Computed values

With DFT (PBEsol), we obtain for the (11-20) surface of CoNi3Cu3 (R3m) (6.2 Å film) a density of states N(E) averaged over approximately EF ± 0.2 eV of 1.097 states/eV per atom, a spin polarisation near the Fermi level of -67.89 % and a maximum local spin moment of 1.888 μ_B.
With SCAN+rVV10, we obtain for KFeAs (No. 129) a density of states N(E) averaged over approximately EF ± 0.2 eV of 0.600 states/eV per atom, a spin polarisation near the Fermi level of -2.49 % and a maximum local spin moment of 2.016 μ_B.
With DFT (PBEsol), we obtain for Ti6CoNi2Pd3 (No. 65) an atomic volume of 13.9 Å³/atom.
Calculations on Ta5W4Mo (P4/mmm) with EAM (force field) (remark: without LO-TO splitting) yield a highest-frequency Γ mode without LO–TO splitting of 204 cm⁻¹.
Calculations on the neutral nitrogen interstitial (N_{i}) in TiNbMo2Al12 (No. 139) (32-atom cell) with rev-vdW-DF2 yield a density of states N(E) averaged over approximately EF ± 0.4 eV of 0.339 states/eV per atom.
Calculations on KAgReBr3Cl3 (No. 1) with DFT (PBEsol) yield an atomic volume of 29.6 Å³/atom.
Calculations on the Sc3HfC2S2(11-20) surface (No. 156) (6.8 Å film) with HSE06 hybrid DFT yield a calculated Eg of 0.00 eV.
With DFT (PBEsol), we obtain for PdF3 (P321) a heat of formation of -1.22 eV atom⁻¹. In the lab, PdF3 (R-3) shows a formation enthalpy of -482 kJ/mol, or -1.25 eV/atom.
Calculations on a substitutional cadmium impurity at the scandium site (Cd_{Sc}) in Sc3GaO6 (No. 148) (1 in 12) with r2SCAN meta-GGA yield a calculated maximum bandgap in the neighbourhood of the Fermi energy of 4.513 eV and a calculated energy separation between the highest filled and lowest empty states of 0.084 eV.
With PET-OMat-S+D3(BJ) (machine-learned potential), we obtain for ZrBrCl (No. 11) a heat of formation of -1.74 eV atom⁻¹.
Calculations on a substitutional gold impurity at the platinum site (Au_{Pt}) in TiIrPt2 (No. 123) (1 in 16) with WC yield a density of states N(E) averaged over approximately EF ± 0.4 eV of 0.508 states/eV per atom.
Calculations on the Ge2Si2C(010) surface (No. 8) (7.2 Å film) with DFT-LDA (remark: doubtful: the gap is so narrow that the bands may be crossed or inverted) yield a calculated Eg of 0.13 eV.